Simulation summary

N12-SX gives ordered Cd0.4Zn0.6Se0.4Te0.6 (Cm, #8) a calculated band gap of 1.75 eV.
PBEsol gives barium lanthanum manganese sulfide (BaLa2MnS5) (I4/mcm, #140) (remark: not the ground state) a lattice constant a of 7.890 angstrom and a lattice parameter c of 13.49 angstrom. In experiments on it, a = 7.973, c = 13.818 Å (diffraction).
rMS-RPBEl gives intermetallic TaNbMoCr (F-43m, #216) a calculated band gap of 0.00 eV.
TM predicts that the ZnMg2S2Se(100) surface (Cmc2_1, #36) (d_slab = 6.0 Å) has a VBM depth below vacuum of 5.77 eV.
LDA predicts that a neutral Ga-on-Pd antisite in intermetallic PdNi3Ga3Al (R3, #146) (32-atom supercell, referenced to the pure elements) (remark: doubtful: it includes the strain energy of another functional's geometry) has a formation energy of 1.36 eV.
N12 gives a neutral V-on-Mo antisite in a sheet of MoVS4 (36-atom cell, from the pure elements) (remark: doubtful: it includes the strain energy of another functional's geometry) a formation energy of 0.23 eV.
r2SCAN gives CaZn2Sb2 (Amm2) a calculated band gap of 0.00 eV. As measured, CaZn2Sb2 (P-3m1) has a band gap of 0.26 eV (polycrystal, thermal gap from the Seebeck maximum).
r2SCAN gives the (001) surface plane of nickel zinc silicide (Ni8ZnSi2) (Immm, #71) (d_slab = 5.3 Å) a mean NN distance of 2.321 angstrom, a film thickness measured between the outermost atomic centers of 3.818 angstrom and a min. internuclear distance of 2.258 angstrom.
PBEsol predicts that intermetallic Ti2Ni3Cu (P-3m1, #164) has a N(E) within ~0.4 eV of E_F of 0.875 states/eV per atom.
LDA predicts that Al3GaSb3As (R3m) has an orientationally averaged effective hole mass (harmonic average) of 0.178 m_0 and a mixing energy relative to Al3GaSb4 and Al3GaAs4 in the P-43m structure of 21.30 meV/atom.
HSE06 gives the (010) surface plane of lutetium bismuth oxide (LuBiO4) (C2/c, #15) (d_slab = 10.9 Å) a calculated band gap of 2.50 eV.
HSE06 predicts that a neutral N vacancy (site 2 of 7) in yttrium scandium indium nitride (Y2Sc4InN7) (Imm2, #44) (calculated in a cell of 28 atoms) has a calculated maximum bandgap in the neighbourhood of the Fermi energy of 0.850 eV and a calculated energy separation between the highest filled and lowest empty states of 0.000 eV.
PBEsol predicts that the (110) surface of HfAgCuIn (F-43m) (9.2 Å film) has a surface energy of 1.45 J/m^2.
MACE-MPA-0 (machine-learned potential) predicts that ordered Hg0.2Zn0.8S0.2Te0.8 (Imm2, #44) has an enthalpy of formation of -0.45 eV atom⁻¹.
PET-MAD-S 1.6 (machine-learned potential) predicts that ordered Cs0.25K0.75AcCl4 (R-3m, #166) has a modulus of rigidity (Hill average) of 10.54 GPa, a Hill-averaged Young's modulus of 27.95 GPa, a highest Gamma-point phonon wavenumber of the calculated cell of 228.0 cm^-1, a mixing energy relative to KAcCl4 and CsAcCl4 in the Fd-3m structure of 0.053 meV/atom, a Poisson's ratio from the Hill-averaged bulk and shear moduli of 0.326 and a polycrystalline longitudinal elastic wave velocity v_l of 3.303 km s⁻¹.
HSE06 predicts that a neutral Pt vacancy in intermetallic Ca2PtAl3 (P6_3/mmc, #194) (36-atom supercell, referenced to the pure elements) (remark: doubtful: it includes the strain energy of another functional's geometry) has a formation energy of 4.58 eV.
SCAN+rVV10 gives Cu substituting for Be in Fr2BeSe2 (Ibam) (1 in 6) (remark: doubtful: it includes the strain energy of another functional's geometry) a ΔE_sub of 1.68 eV.
r2SCAN+rVV10 gives Ni2AuAgSn4 (C2/m) an enthalpy of formation of -0.15 eV atom⁻¹.
optB88-vdW gives the (001) surface plane of calcium scandium copper selenide (CaScCuSe3) (P2_1/m, #11) (d_slab = 16.9 Å) (remark: doubtful: it includes the strain energy of another functional's geometry) a surface energy of 0.54 J/m^2.
r2SCAN+SOC predicts that the Sc3Se2S(001) surface (Immm, #71) (d_slab = 11.4 Å) has a N(E) within ~0.2 eV of E_F of 0.487 states/eV per atom.
PBEsol gives Mg on the Tl site in francium thallium rhodium fluoride (Fr2TlRhF6) (Fm-3m, #225) (sublattice concentration 1/4) a net μ_spin per cell of 1 μ_B and a maximum atom-resolved spin moment of 0.233 μ_B.
r2SCAN predicts that Cu2InAlSe4 (I-42m) has a lattice constant a of 5.695 angstrom and a lattice parameter c of 11.34 angstrom.
r2SCAN+D3(BJ) gives a two-dimensional crystal of tantalum diselenide (TaSe2) (Cmce, #64) (3 ML) a WF of 5.58 eV. In the lab, TaSe2 (P63/mmc) shows a work function of 5.5 eV (film, 4 layers, in-situ ultraviolet photoemission).
r2SCAN predicts that a two-dimensional crystal of SnAsSe3 (P6_3mc, #186) (3 ML) has a N(E) within ~0.2 eV of E_F of 0.496 states/eV per atom.